Calculated properties

Within vdW-DF, Zr4N4BrClI2 [Ama2, no. 40] (remark: doubtful: it includes the strain energy of another functional's geometry) is found to have a relative energy E_rel (reference: Fmm2 ordering) of 0.253 meV/atom.
BeO [Fm-3m] was studied in DFT (PBEsol), where its calculated band gap Eg equals 8.29 eV. Measurements on BeO (wurtzite, P63mc) find a band gap of 10.6 eV.
Hf4Rh4Sb3As [P-43m] (on the lattice of Ti4Rh4Sb3As) was studied in DFT (PBEsol) (remark: doubtful: two programs disagree under PBEsol), where its electron effective mass equals 0.35 m_0.
Within r2SCAN meta-GGA, FeIr3 [I4/mmm, no. 139] is found to have an electronic DOS in a window of about ±0.2 eV centered on the Fermi energy of 0.667 states/eV per atom, a ⟨vF⟩ of 4.430 10⁵ m/s, a spin polarization around the Fermi energy of 2.84 %, an arithmetic mean of the Voigt and Reuss shear moduli of 168.1 GPa, a VRH-averaged elastic modulus E of 427.4 GPa and an elastic constant C11 of 461.2 GPa.
Within rMGGAC, Pb6S2SeTe3 [C2/m, no. 12] (biaxially strained by +1.5% in the (001) plane) is found to have a median photon energy of the optical transitions of 3.010 eV.
Within revTPSS, TiRhCoTl [I-4m2, no. 119] (lattice parameters set to TiRhCoCd values) is found to have an electronic DOS in a window of about ±0.2 eV centered on the Fermi energy of 0.414 states/eV per atom, a ⟨vF⟩ of 3.635 10⁵ m/s, a spin polarization around the Fermi energy of 78.67 % and a max. atomic spin moment ms of 1.012 μ_B.
CoPt3 [I4/mmm, no. 139] was studied in r2SCAN meta-GGA, where its average volume per atom equals 14.5 Å3/atom. In experiments on CoPt3 (Pm-3m), the volume is 14.06 Å³/atom (diffraction).
BaTi2O5 [Pnma, no. 62] (biaxially strained by +0.75% in the (100) plane) was studied in rigid-ion Morse (force field), where its average volume per atom equals 13.9 Å3/atom. Experiment gives unstrained BaTi2O5 (C2) a volume of 12.70 Å³/atom (293 K, diffraction).
MgSn3S2Se2 [R-3m, no. 166] was studied in DFT-LDA, where its electronic DOS in a window of about ±0.2 eV centered on the Fermi energy equals 0.040 states/eV per atom.
Hf2Si [P-62m, no. 189] was studied in r2SCAN meta-GGA, where its calculated density equals 11.30 g/cm3, its ⟨dNN⟩ equals 2.740 Å, its lattice parameter a equals 7.262 Å, its unit-cell edge length c equals 3.717 Å and its minimum nearest-neighbour distance for Hf equals 2.627 Å. When Hf2Si (C16, I4/mcm) is measured, the density is 11.7 g/cm³ (X-ray density).
Hf3GaN2 [Immm] was studied in DFT (PBEsol), where its electronic DOS in a window of about ±0.2 eV centered on the Fermi energy equals 0.281 states/eV per atom.
Within PET-OMat-S (machine-learned potential), MnFe5Pt2 [I4/mmm, no. 139] is found to have an average volume per atom of 13.0 Å3/atom.
Co2PtAl4 [R3m, no. 160] (R3m atomic arrangement with 50% mixed pairs) was studied in PET-OMat-S (machine-learned potential), where its average volume per atom equals 13.9 Å3/atom.
Ca3AsBrCl2 [P4/mmm, no. 123] was studied in HSE06 hybrid DFT, where its incompressibility equals 39 GPa.
Within r2SCAN meta-GGA, HfAg [P4/nmm, no. 129] (+0.75% [100]/[001] shear strain) is found to have an electronic DOS in a window of about ±0.2 eV centered on the Fermi energy of 0.524 states/eV per atom, a ⟨vF⟩ of 4.779 10⁵ m/s, a strain energy Es of 0.263 meV/atom and a shearing stress of 0.567 GPa.
BaZnGa2Ge [F222, no. 22] (F222 ordering) was studied in DFT (PBEsol), where its average volume per atom equals 21.7 Å3/atom.
Within DFT (PBEsol), TiVO4 [I-4m2, no. 119] is found to have an average volume per atom of 11.0 Å3/atom.
Sr2CdO2I2 [C2/m] was studied in DFT-LDA, where its average volume per atom equals 24.1 Å3/atom.
C8H12 [C2/c, no. 15] (under 6 GPa) was studied in HSE06+D3(BJ), where its average volume per atom equals 6.3 Å3/atom. In experiments on C8H12 (C2/c) at ambient pressure, the volume is 7.89 Å³/atom (133 K, diffraction).
Within MACE-MPA-0 (machine-learned potential), SnHg3S4 [P-43m, no. 215] is found to have a formation energy per atom of -0.13 eV per atom.
Within DFT (PBEsol), NaCdPbSb [F-43m, no. 216] is found to have an average volume per atom of 27.3 Å3/atom.
Within MVS, Hf2CuAs4 [P-4m2, no. 115] is found to have a calculated band gap Eg of 0.00 eV.
Hf4MoN3 [P63/mmc] was studied in r2SCAN meta-GGA, where its average volume per atom equals 13.5 Å3/atom.
chalcopyrite ZnSnAs2 (+1.5% equibiaxial strain in (001), other strain components zero) was studied in DFT (PBEsol), where its calculated band gap Eg equals 0.00 eV. In the lab, unstrained ZnSnAs2 (chalcopyrite, I-42d) shows a band gap of 0.73 eV (300 K).